First-principles data

Crystal & Symmetry & Case & Method & Remark & Result & expt. \\
\hline
monoclinic AlCo$_2$SiTi$_2$ & #11 & - & r²SCAN & - & magnetization M 0.02 μ_B/atom & - \\
rhombohedral Ca$_2$DyO$_6$Ta & #146 & - & r²SCAN & without LO-TO splitting & maximum zone-center phonon frequency (no LO-TO splitting) 738 cm^-1 & - \\
CoBe & Pm-3m & no spin & r²SCAN & - & V/N 8.5 Å³ per atom & CoBe (Pm-3m): volume 8.85 Å³/atom (diffraction) \\
Cu3S2 & R-3m & - & PBEsol & - & V/N 15.1 Å³ per atom & - \\
monoclinic O$_8$Sr$_2$Ti$_2$Zr & #5 & - & r²SCAN & - & theoretical E$_g$ 2.40 eV & - \\
tetragonal Nb$_2$Si$_2$W & #127 & - & r²SCAN & - & E$_f$ -0.53 eV per atom & - \\
Al3TeSeS & P1 & - & HSEsol & - & E$_f$ -0.75 eV per atom & - \\
tetragonal NaO$_2$Y$_2$ & #139 & - & r²SCAN+rVV10 & the magnetic order is undecided & maximum local magnetic moment 0.10 μB; magnetic polarization J 0.09 T; spin polarization ratio at the Fermi energy (absolute value) 11 % & - \\
rock-salt SSc & #225 & - & r²SCAN+rVV10 & - & E$_f$ -2.15 eV per atom & formation enthalpy -413 kJ/mol, or -2.14 eV/atom (NaCl type, 298 K) \\
Zn2Al & P-3m1 & (0001) surface & r²SCAN & - & surface energy γ 0.71 J/m² & - \\
tetragonal Ca$_2$O$_2$Zr(001) & #129 & - & r²SCAN & - & surface energy γ 0.61 J/m² & - \\
C54 NbSi2 & Fddd & (311) surface, slab: large & RPBE & - & E$_{ads}$(H) from RPBE -0.06 eV & - \\